At the GGA-PBE level, Cu2RbS4V in Ama2, no. 40 shows a cell parameter a of 7.536 Å, a unit-cell edge length b of 18.741 Å and a c-axis length of 5.436 Å. In the lab, it shows a = 7.382, b = 18.187, c = 5.413 Å (293 K, diffraction, on the paper's own axes).